DFT results

formula & symmetry & case & method & remark & maximum zone-center phonon frequency (no LO-TO splitting) [cm⁻¹] & lab value \\
\hline
Mg$_{5}$Te$_{6}$Zn & P$\bar{3}$1m, #162 & +2% uniaxial deformation along [0001], cell otherwise fixed & DFT-HSE06 & without LO-TO splitting & 285 & - \\
CdAl2Te4 & P-42m & - & PET-MAD-S 1.6 (machine-learned potential) & without LO-TO splitting & 349 & - \\
NbRuNiCu & Pmmm & - & DFT-r2SCAN & without LO-TO splitting & 256 & - \\
AlGa$_{2}$N$_{4}$Y & Pmm2, #25 & in the unit cell of ScGa$_{2}$AlN$_{4}$ & DFT-PBEsol & without LO-TO splitting & 777 & - \\
delta-CW & - & +2.4% [0001] uniaxial strain & DFT-HSE06 & without LO-TO splitting & 626 & - \\
Ag$_{2}$BaF$_{8}$Ti & P2/m, #10 & ε$_{biax}$ = +1.5% in the (100) plane, all other strains zero & DFT-PBEsol & without LO-TO splitting & 571 & - \\
LaInF6 & Fm-3m & +2% biaxial strain in the (001) plane, other dimensions held & PET-MAD-S 1.6 (machine-learned potential) & without LO-TO splitting & 569 & - \\
In$_{4}$S$_{2}$SeTe$_{3}$ & P1, #1 & -2% equibiaxial strain in (010) & DFT-PBEsol & without LO-TO splitting & 325 & - \\
AgAlHg$_{2}$Te$_{4}$ & I$\bar{4}$2m, #121 & at a pressure of 3 GPa & PET-OMat-S (machine-learned potential) & without LO-TO splitting & 312 & - \\
zircon-type LuVO4 & I41/amd & -1% uniaxial strain along [110] & DFT-PBEsol & without LO-TO splitting & 908 & unstrained LuVO4 (I41/amd): highest zone-centre phonon = 899 cm⁻¹ (Raman) \\
Hg$_{4}$SeTe$_{3}$ & Pm, #6 & in the unit cell of Cd$_{4}$SeTe$_{3}$ & PET-OMat-S (machine-learned potential) & without LO-TO splitting & 151 & - \\
F$_{2}$Rb & I4/mmm, #139 & - & DFT-PBEsol & without LO-TO splitting & 423 & - \\
CdHg$_{3}$Te$_{8}$Zn$_{4}$ & P3m1, #156 & - & Stillinger-Weber (force field) & without LO-TO splitting & 269 & - \\
MgPt$_{4}$Y & F$\bar{4}$3m, #216 & - & HSEsol & without LO-TO splitting & 260 & - \\
Cd$_{3}$Se$_{2}$Te$_{2}$Zn & Cmm2, #35 & - & DFT-PBEsol & without LO-TO splitting & 186 & - \\
Co$_{5}$Cu & P$\bar{6}$2m, #189 & - & PET-OMat-S (machine-learned potential) & without LO-TO splitting & 275 & - \\